DFT results

According to PBE, a sheet of Sn2STe (+4% biaxial strain in its plane) has an E_vac − E_VBM of 4.50 eV. According to MACE-MPA-0+D3(BJ) (machine-learned potential), Mg2N2Sr (P-3m1, #164) has a volume of 14.2 Å³ per atom. According to PBE, BiGeMgP (R3m, #160) has an E_form of -0.01 eV/atom. At the mBJ level, CdGeO4Zn (Imma, #74) (+1.5% isotropic strain within the (010) plane) shows a theoretical band gap of 2.59 eV. At the PBE level, Ba3HfTi2O9 (Pmm2) (+1.6% uniaxial strain along [010]) shows a volume of 13.9 Å³ per atom. According to PBEsol, A-lanthanum oxide has a c33 of 133.2 GPa and a c44 of 64.20 GPa. According to GLLB-SC, a two-dimensional structure of AsBrZr has a theoretical minimum direct band gap of 2.912 eV. According to LDA, ordered AlSe0.75S0.25 (P3m1, #156) (+3% isotropic strain within the (0001) plane) has a theoretical minimum direct band gap of 1.327 eV. According to PBEsol, BaSeO4 (barium selenate) (F-43m, #216) (lattice fixed to that of BaSO4) has a Voigt–Reuss–Hill shear modulus of 37.38 GPa, a Hill-averaged Young's modulus of 98.22 GPa, a c11 of 131.2 GPa, a c12 of 66.17 GPa and a c44 of 41.06 GPa. Measurements on BP (F-43m) find a smallest direct gap of 4.25 eV (film, photo- and electroreflectance). At the rev-vdW-DF2 level, BP (P-6m2) shows a theoretical minimum direct band gap of 0.804 eV. According to PBE, YZnTlC2 (P-4m2) (remark: doubtful) has a DOS within ~0.2 eV of EF of 0.385 states/eV per atom. According to PET-OMat-S (machine-learned potential), Zr3TiO6Te2 (Pm) (-0.8% biaxial strain in the (010) plane) has a volume of 17.0 Å³ per atom. According to LDA, CuIr2 (I4/mcm, #140) (remark: doubtful: it includes the strain energy of another functional's geometry) has an E_form of 0.42 eV/atom. As measured, InTe (I4/mcm) has a band gap of 0.22 eV (polycrystal, optical absorption). According to HSE06, InTe (C2/m) (remark: doubtful: the step to a band edge, which was taken from another method's bands, may not hold here) has a theoretical minimum direct band gap of 0.697 eV. At the PBE level, ordered In1.5Ga0.5O3 (R3, #146) ([11-20], [0001] shear strain component = +3%) shows an average nearest-neighbor distance ⟨dNN⟩ of 2.071 Å, a d_min(Ga–first shell) of 1.989 Å and a largest Ga–ligand distance in the first coordination shell of 2.157 Å. According to PBEsol, As2GaIn3N2 (P-4m2, #115) (-2% isotropic strain within the (100) plane) has a theoretical band gap of 0.00 eV. According to PBE, chalcopyrite zinc germanium arsenide has a lowest optical phonon frequency at Γ (imaginary shown as negative) of 66.14 1/cm. At the PBE level, ordered CsCl0.5Br0.5 (P4/mmm, #123) shows an E_form of -1.91 eV/atom. At the PBE level, AuO2Tl (R-3m, #166) shows a calculated density of 11.98 g cm⁻³, an average nearest-neighbor distance ⟨dNN⟩ of 2.409 Å and an a-axis length of 3.411 Å. When MnAs (P63/mmc) is measured, the band gap is 0 eV (metallic, no gap). According to LDA, MnAs (Fm-3m) has a theoretical band gap of 0.00 eV. According to r2SCAN+rVV10, AgIn (R-3m, #166) (+2% isotropic strain within the (0001) plane) has a theoretical band gap of 0.00 eV. At the PBE level, BeSeTeZn (R3m, #160) shows a calculated density of 5.037 g cm⁻³, an average nearest-neighbor distance ⟨dNN⟩ of 2.353 Å, an a-axis length of 4.036 Å, a c-axis lattice parameter of 19.70 Å and an average distance from the Be site to its 4 nearest neighbors of 2.409 Å. At the PBE level, OZr3 (R32, #155) ([0001], [1-100] shear strain component = +1.5%) shows an average nearest-neighbor distance ⟨dNN⟩ of 2.270 Å, a d_min(O–first shell) of 2.262 Å and a largest O–ligand distance in the first coordination shell of 2.293 Å. According to LDA, As3CMo2Ru2 (P3m1, #156) (remark: doubtful: it includes the strain energy of another functional's geometry) has an E_form of 0.10 eV/atom. At the HSE06 level, C2GeO6 (C2, #5) shows a theoretical minimum direct band gap of 6.629 eV. At the r2SCAN level, GaSc5N6 (P-6m2) shows a volume of 13.1 Å³ per atom. According to LDA, ordered CaMg1.75Zn0.25 (Amm2, #38) has a DOS within ~0.4 eV of EF of 0.648 states/eV per atom. According to rev-vdW-DF2, Br2Cr2IP (Pmm2, #25) ([100], [001] shear strain component = +4.5%) has a theoretical band gap of 0.00 eV. Experiment gives CuScO2 (P63/mmc) a volume of 12.79 Å³/atom (250 K, diffraction). At the PBE level, 2H-copper scandium oxide (P6_3/mmc, #194) shows a volume of 13.1 Å³ per atom. According to PET-OMat-S (machine-learned potential), Ga2H2Pb (P-3m1, #164) has a Voigt–Reuss–Hill shear modulus of 10.17 GPa, a Hill-averaged Young's modulus of 28.12 GPa, a c11 of 78.36 GPa, a c12 of 50.17 GPa, a c13 of 27.48 GPa and a c33 of 37.16 GPa. According to PBE, ordered Ge0.1875Si0.8125 (Pm, #6) (-1.5% isotropic strain within the (001) plane) has a hole effective mass (harmonic mean over directions) of 0.194 m_e, an energy difference ΔE with respect to the unstrained lattice of 6.295 meV per atom and a mean in-plane stress (negative in compression) of -3.215 GPa. At the PBE+rVV10L level, ordered Si0.125Ge0.875 (Cm, #8) (under 1 GPa pressure) shows a DOS within ~0.2 eV of EF of 0.026 states/eV per atom.